Q: What does SevenNet-l3i5 (machine-learned potential) give for Ti6BiSb in P-6m2 (remark: without LO-TO splitting)?
A: The highest optical phonon frequency at Γ is 227 1/cm.

Task: estimate the PET-MAD-S 1.6 (machine-learned potential) result for nisbite (NiSb₂) (+1.6% biaxial strain in the (010) plane) (remark: without LO-TO splitting).
Answer: highest optical phonon frequency at Γ 234 1/cm

Q: What does DFT (PBE) give for TlCdHg₄Sr₂ in R3̄m (remark: without LO-TO splitting)?
A: The highest optical phonon frequency at Γ is 107 1/cm.

Q: What does CHGNet 0.3.0 (machine-learned potential) give for CaF2-type CoSi₂ (+2.4% uniaxial strain along [111]) (remark: without LO-TO splitting)?
A: The highest optical phonon frequency at Γ is 235 1/cm.

Q: What does PET-OMAD-S (machine-learned potential) give for 3C-SiC in F4̄3m (remark: without LO-TO splitting)?
A: The highest optical phonon frequency at Γ is 781 1/cm.
In experiments on it, the highest zone-centre phonon is 797.5 cm⁻¹ (3C (zinc blende), 292 K, FTIR reflectance).

Q: What does DFT (PBE) give for Ag₂BaO₂ in P3̄m1 (remark: without LO-TO splitting)?
A: The highest optical phonon frequency at Γ is 320 1/cm.

Task: estimate the DFT (PBEsol) result for defect chalcopyrite Ga₂HgS₄ (+1.5% biaxial strain in the (001) plane, other dimensions held) (remark: without LO-TO splitting).
Answer: highest optical phonon frequency at Γ 348 1/cm

Task: estimate the GFN1-xTB (tight binding) result for wurtzite GaN in P6₃mc (remark: without LO-TO splitting).
Answer: highest optical phonon frequency at Γ 462 1/cm
In experiments on GaN (P63mc), the highest zone-centre phonon is 692 cm⁻¹ (300 K, inelastic x-ray scattering).

Q: What does DFT-LDA give for Be₂K₂AsSb in P6̄m2 (remark: doubtful; without LO-TO splitting)?
A: The highest optical phonon frequency at Γ is 633 1/cm.

Task: estimate the r2SCAN meta-GGA result for HfN in P6₃/mmc (-3% biaxial strain in the (0001) plane) (remark: without LO-TO splitting).
Answer: highest optical phonon frequency at Γ 658 1/cm

Q: What does PET-MAD-S 1.6 (machine-learned potential) give for AuCuPt₂ in Fm3̄m (remark: without LO-TO splitting)?
A: The highest optical phonon frequency at Γ is 160 1/cm.

Task: estimate the PET-MAD-S 1.6 (machine-learned potential) result for CaGe₆N₈ in Imm2 (remark: without LO-TO splitting).
Answer: highest optical phonon frequency at Γ 900 1/cm

Task: estimate the RPBE result for a sheet of PtSSe (remark: without LO-TO splitting).
Answer: highest optical phonon frequency at Γ 306 1/cm

Q: What does SevenNet-l3i5+D3(BJ) (machine-learned potential) give for YLaO₃ in P3m1 (-0.5% biaxial strain in the (10-10) plane) (remark: without LO-TO splitting)?
A: The highest optical phonon frequency at Γ is 485 1/cm.

Q: What does DFT (PBE) give for SnMgN₂ in P3m1 (remark: without LO-TO splitting)?
A: The highest optical phonon frequency at Γ is 639 1/cm.

Task: estimate the CHGNet 0.3.0 (machine-learned potential) result for θ-TaN in P-6m2 (+1% biaxial strain in the (0001) plane) (remark: without LO-TO splitting).
Answer: highest optical phonon frequency at Γ 541 1/cm

Q: What does Tersoff (force field) give for SiGe in P6₃/mmc (+2.4% uniaxial strain along [11-20], other dimensions held) (remark: without LO-TO splitting)?
A: The highest optical phonon frequency at Γ is 492 1/cm.
Measurements on Si0.5Ge0.5 (diamond-type random alloy, Fd-3m) find a highest zone-centre phonon of 490 cm⁻¹ (film, 300 K, Raman scattering).

Q: What does MACE-MPA-0 (machine-learned potential) give for Hf2Zr4C3N3 in Cm (remark: without LO-TO splitting)?
A: The highest optical phonon frequency at Γ is 610 1/cm.

Q: What does GFN1-xTB (tight binding) give for TiC in P6₃mc (remark: without LO-TO splitting)?
A: The highest optical phonon frequency at Γ is 785 1/cm.

Q: What does DFT-LDA give for AgCs₃O in P6₃/mmc (remark: without LO-TO splitting)?
A: The highest optical phonon frequency at Γ is 348 1/cm.

Task: estimate the GFN1-xTB (tight binding) result for AlGa₅N₆ in Cm (remark: without LO-TO splitting).
Answer: highest optical phonon frequency at Γ 517 1/cm

Task: estimate the DFT-LDA result for α-AlH₃ (-1% uniaxial strain along [0001]) (remark: without LO-TO splitting).
Answer: highest optical phonon frequency at Γ 1888 1/cm

Task: estimate the MACE-MPA-0 (machine-learned potential) result for ZrNb3 in P2/m (remark: without LO-TO splitting).
Answer: highest optical phonon frequency at Γ 156 1/cm

Q: What does PET-OMat-S (machine-learned potential) give for Co₂Ru₂TiTa in Imm2 (remark: without LO-TO splitting)?
A: The highest optical phonon frequency at Γ is 338 1/cm.

Task: estimate the GFN1-xTB (tight binding) result for SnZr2WSe8 in P3m1 (remark: doubtful: it relaxed to a cell whose proportions differ from the given one's by over 8%; without LO-TO splitting).
Answer: highest optical phonon frequency at Γ 250 1/cm

Q: What does PET-OMat-S+D3(BJ) (machine-learned potential) give for Cs4CdAsP in R3m (remark: without LO-TO splitting)?
A: The highest optical phonon frequency at Γ is 325 1/cm.

Q: What does PET-OMAD-S (machine-learned potential) give for ZrHfAl₄C₅ in R3m (remark: without LO-TO splitting)?
A: The highest optical phonon frequency at Γ is 783 1/cm.

Q: What does MACE-MPA-0+D3(BJ) (machine-learned potential) give for ZrHfO₃Se in Pmm2 (remark: without LO-TO splitting)?
A: The highest optical phonon frequency at Γ is 576 1/cm.

Task: estimate the r2SCAN+rVV10 result for GaP in P6₃/mmc (remark: without LO-TO splitting).
Answer: highest optical phonon frequency at Γ 458 1/cm
Measurements on GaP (zinc blende, F-43m) find a highest zone-centre phonon of 367 cm⁻¹ (Raman spectroscopy).

Q: What does DFT (PBEsol) give for ZnCdO₂ in P4̄m2 (-2.4% biaxial strain in the (001) plane) (remark: without LO-TO splitting)?
A: The highest optical phonon frequency at Γ is 514 1/cm.

Task: estimate the PET-OMAD-S (machine-learned potential) result for HfTi₃CN₃ in R3m (remark: without LO-TO splitting).
Answer: highest optical phonon frequency at Γ 671 1/cm

Task: estimate the DFT (PBE) result for a free-standing 2D crystal of MoS₂ (-0.8% uniaxial strain in its plane, at right angles to a shortest lattice vector) (remark: without LO-TO splitting).
Answer: highest optical phonon frequency at Γ 460 1/cm